PtCu4 (R-3m), +1.5% biaxial strain in the (0001) plane
functional: PBEsol
mean atomic volume: 12.6 Å³ per atom

Li4ReO4 (I4/m)
functional: CHGNet 0.3.0 (machine-learned potential)
remark: doubtful: it relaxed to a cell whose proportions differ from the given one's by over 8%
lowest optical-branch frequency at the BZ center (negative for an imaginary mode): -29.40 1/cm

CsCl-type NbRu
functional: WC
mean atomic volume: 15.6 Å³ per atom
expt.: volume 16.14 Å³/atom (diffraction)

cubic PbTiO3 (Pm-3m)
functional: vdW-DF-cx
mean atomic volume: 12.3 Å³ per atom
expt.: PbTiO3 (P4mm): volume 12.66 Å³/atom (90 K, diffraction)

ordered Sn0.5Si2Ge1.5C (Cm)
functional: PBE
shortest bond length from Sn to its first coordination sphere: 2.248 angstrom
longest Sn–X distance (X = first-shell neighbor): 2.248 angstrom

LuAgPF (R3m), 8 GPa
functional: PBEsol+D3(BJ)
computed energy gap: 0.40 eV

PbSnO2, sheet, +1% in-plane uniaxial strain perpendicular to the shortest lattice vector
functional: LDA
harmonic mean of the directional hole effective masses: 4.377 m₀
strain-induced change in total energy: 0.133 meV/atom
uniaxial stress (tension positive): 0.102 N/m

ZrTi4Nb3N8 (R3m), at 5 GPa
functional: r²SCAN
mean atomic volume: 10.1 Å³ per atom

Ag2CuSn (Pmn21), -1% biaxial strain parallel to (001)
functional: PET-MAD-S 1.6 (machine-learned potential)
mean atomic volume: 17.2 Å³ per atom

PbAl2Te4 (I422)
functional: rev-vdW-DF2
bulk modulus: 29 GPa

Ge3Si5 (Amm2), +2% biaxial strain in the (100) plane, other dimensions held
functional: GFN1-xTB (tight binding)
strain-induced change in total energy: 9.951 meV/atom
mean biaxial stress (tension positive): 3.288 GPa

ordered Y3In0.5Al0.5N4 (C2/m), +1.5% axial strain along [100] at fixed cross-section
functional: r²SCAN
strain-induced change in total energy: 3.312 meV/atom
longitudinal stress in uniaxial tension (+) or compression (−): 5.166 GPa